DFT results

RuCu₂Al₃ (space group P4/mmm, tetragonal) by hybrid DFT (HSE06) -> min. optical phonon freq. at Γ (imag. as negative) 117.1 cm^-1
Ba₂CaTe₃ (space group P3̄m1, trigonal) by DFT (r2SCAN) -> average volume per atom 40.0 Å^3/atom
Ti6PtSn (space group Pm-3) by DFT-PBEsol -> near-Fermi-level density of states (DOS, window half-width ≈ 0.2 eV) 1.107 states/eV per atom, modulus of rigidity (Hill average) 66.73 GPa, E_VRH 173.6 GPa, elastic stiffness constant C11 253.4 GPa, elastic stiffness constant C12 90.80 GPa, elastic stiffness constant C44 58.47 GPa
MnNiIrPt (space group Pmmm, orthorhombic) by PBEsol+DMFT -> long-time d-shell moment in the paramagnet (maximum over sites) 3.418 Bohr magnetons, largest instantaneous d-shell magnetic moment 3.627 Bohr magnetons
W₃TiSi₈ (space group P4/mmm, tetragonal) by DFT-PBEsol -> elastic stiffness constant C33 462.3 GPa, elastic stiffness constant C44 207.8 GPa, Poisson's ratio ν_H in the Hill approximation 0.176, polycrystalline longitudinal elastic wave velocity v_l 7.192 km/s, v_t (polycrystal) 4.511 km/s, θ_D from elastic constants 621.7 K
chalcopyrite Ga₀.₅Al₀.₅N by PBEsol on HSE06 bands + spin-orbit coupling -> electron mobility (directional average, 300 K) 1002 cm²/Vs, μ_e,ab (300 K) 1021 cm²/Vs, mobility of electrons parallel to the c axis at room temperature 963.6 cm²/Vs, average electron mobility in the strained plane at room temperature 992.5 cm²/Vs, μ_e at room temperature (⊥ strained plane) 1021 cm²/Vs; vs measured: Ga0.5Al0.5N (alloy, P63mc): electron mobility = 74 cm²/(V s) (film, 4.4e+18 carriers per cm³, n-type, Si-In co-doped), electron mobility = 33.6 cm²/(V s) (film, doped, 1.4e+18 carriers per cm³, 295 K, Hall mobility, van der Pauw Hall effect)
Nb₂GaC MAX phase (space group P6₃/mmc, hexagonal), (0001)-plane biaxial strain: +1.5% by MACE-MPA-0 (machine-learned potential) (remark: without LO-TO splitting) -> highest Γ-point phonon frequency 491 cm^-1
Ga₂BiSbO₈ (space group Cmmm, orthorhombic) by MACE-MPA-0 (machine-learned potential) -> average volume per atom 11.8 Å^3/atom
NaBaSb (space group P4/nmm) by DFT-PBEsol -> K_0 28 GPa
ScNb₂B₆ (space group P6/mmm, hexagonal) by DFT-PBEsol -> elastic stiffness constant C33 451.2 GPa, elastic stiffness constant C44 261.4 GPa, Poisson's ratio ν_H in the Hill approximation 0.160, polycrystalline longitudinal elastic wave velocity v_l 9.960 km/s, v_t (polycrystal) 6.336 km/s, θ_D from elastic constants 990.2 K
Ca₂MgSe₃ (space group Immm, orthorhombic) by hybrid DFT (HSE06) -> calculated minimum vertical band gap 3.380 eV, median optical excitation energy 6.853 eV
Y₂Ni₂Si (space group Immm, orthorhombic) by vdW-DF2 -> calculated E_gap 0.00 eV